petedunnite (CaZnSi2O6): theory against experiment

Bulk modulus: calculated: DFT (r2SCAN) 118 GPa | lab: 109.6 GPa (single crystal, high-pressure single-crystal X-ray diffraction)
Volume: calculated: DFT (r2SCAN) 11.1 Å³/atom; SevenNet-0 (machine-learned potential) 11.56 Å³/atom; HSEsol 10.89 Å³/atom; DFT-LDA 10.74 Å³/atom; SevenNet-l3i5 (machine-learned potential) 11.57 Å³/atom; DFT (PBE) 11.57 Å³/atom; hybrid DFT (HSE06) 11.23 Å³/atom; PBE+U 11.44 Å³/atom; r²SCAN+rVV10 10.97 Å³/atom; DFT (PBEsol) 11.08 Å³/atom; rigid-ion Morse (force field) 11.12 Å³/atom; PET-OMat-S (machine-learned potential) 11.59 Å³/atom; PBE+D3(BJ) 11.13 Å³/atom; PBE0 11.21 Å³/atom | lab: 11.10 Å³/atom (298 K, diffraction)